| crystal | symmetry | theory | volume per atom [Å^3/atom] | measured |
|---|---|---|---|---|
| orthorhombic BaZnF4 | Cmc21, No. 36 | r²SCAN | 14.8 | volume = 14.79 Å³/atom (10 K, diffraction) |
| monoclinic Sr2CoRuO6 | C2/m, No. 12 | r2SCAN+U | 12.0 | - |